Computed values

| compound | space group | functional | remark | result | experimental value |
|---|---|---|---|---|---|
| CaLaNiN2 | I4mm | PBEsol | - | mass density 5.56 g/cm^3; E_hull (compound itself excluded from the hull) 65 meV atom⁻¹; electronic DOS g(EF) 0.65 per eV per atom | - |
| Sc2GaN3 | No. 36 | r2SCAN | - | net magnetization 0.0 μB/atom | - |
| GaVO3 | No. 194 | HSE06 | - | theoretical minimum direct band gap 2.89 eV; mass density 5.42 g/cm^3 | - |
| MgZr8Pb3C6(11-22) | No. 193 | r2SCAN | - | surface energy 1.8 J/m² | - |
| ZnGa2SiS6 | Pna21 | r2SCAN+rVV10 | - | mass density 3.37 g/cm^3; E_hull (compound itself excluded from the hull) 23 meV atom⁻¹; cohesion energy 3.93 eV per atom | - |
| Mn2CoSi3 | No. 143 | r2SCAN | - | formation energy from the elements -0.4 eV per atom | - |
| BaCo2SnN2 | No. 1 | r2SCAN | - | formation energy from the elements -0.1 eV per atom | - |
| Rb3UTe4 | P2/c | r2SCAN+rVV10 | - | largest atomic magnetic moment 1.71 μ_B; saturation magnetisation μ_0M_s 0.00 T; E(lowest non-FM order) − E(FM) -24 meV per magnetic atom | - |
| Cs3Au3Bi2 | C2/m | HSE06 | - | theoretical band gap 1.2 eV | - |
| HfZr2Ta2Al2Si | No. 63 | the RPA on the bulk modulus (on r2SCAN's orbitals) | - | B0 (RPA) 149 GPa | - |
| FeO | I-4m2 | r2SCAN | - | mean atomic volume 12 A^3/atom | FeO (R-3m): volume 10.07 Å³/atom (8 K, diffraction) |
| Sc3VO | No. 123 | r2SCAN | - | mass density 3.81 g/cm^3; E_hull (compound itself excluded from the hull) 66 meV atom⁻¹; cohesion energy 5.14 eV per atom; electronic DOS g(EF) 0.50 per eV per atom | - |
| Zn2AuInO4 | No. 194 | HSE06 | - | theoretical band gap 1.3 eV | - |
| Cs4LiInSn3 | No. 9 | r2SCAN | - | mean atomic volume 45 A^3/atom | - |
| Ti2Fe2Ir2GaGe | No. 115 | r2SCAN | - | formation energy from the elements -0.6 eV per atom | - |
| Nb3Co5B2 | P4/mbm | r2SCAN | the magnetic order is undecided | net magnetization 0.6 μB/atom | - |